Calculated properties

At the rigid-ion Morse (force field) level, NiTiO3 in R32 (remark: not the ground state) shows a volume of 10.2 Å³/atom. In experiments on NiTiO3 (R-3), the volume is 10.08 Å³/atom (diffraction).
At the MACE-MPA-0 (machine-learned potential) level, CaAg6Ge2 in P4/mmm shows a volume of 19.7 Å³/atom.
At the DFT (r2SCAN) level, C1 N4 Nb5 in R-3m (under 5 GPa pressure) shows a volume of 10.7 Å³/atom.
At the DFT (PBEsol) level, CsCl-type AgCd (+1.5% (001) biaxial strain) shows a volume of 18.2 Å³/atom. Experiment gives unstrained AgCd (Pm-3m) a volume of 18.46 Å³/atom (diffraction).
According to DFT (PBEsol), CoIn4 in Im-3m has a volume of 21.9 Å³/atom.
At the r²SCAN+D4 level, thiourea (CH4N2S) in Pnma (at 4.5 GPa) shows a volume of 8.6 Å³/atom. In the lab, CH4N2S (Pnma) at ambient pressure shows a volume of 11.27 Å³/atom (diffraction).
According to rVV10, C5FeS5 in C2/c has a volume of 22.2 Å³/atom.
At the DFT (r2SCAN) level, Ni5 Pd5 V2 in Pmmm shows a volume of 12.7 Å³/atom.